Computed values

CaPbSe2 in Cmmm
functional: DFT (r2SCAN)
unit-cell parameter a: 6.067 angstrom
b lattice parameter: 6.075 angstrom
c lattice constant: 6.073 angstrom
density ρ: 6.013 g/cm^3
mean NN distance: 3.034 angstrom
Pb–neighbour distance averaged over the 6 closest atoms: 3.036 angstrom

CrB4 in Immm, -0.8% biaxial strain in the (001) plane
functional: DFT (r2SCAN)
unit-cell parameter a: 2.826 angstrom
b lattice parameter: 4.694 angstrom
c lattice constant: 5.467 angstrom
density ρ: 4.361 g/cm^3
mean NN distance: 1.794 angstrom
minimum first-shell coordination distance d_min of B: 1.722 angstrom
measured: CrB4 (Immm): a = 2.872, b = 4.748, c = 5.486 Å (293 K, diffraction, on the paper's own axes); unstrained CrB4 (orthorhombic, Pnnm): density = 4.25 g/cm³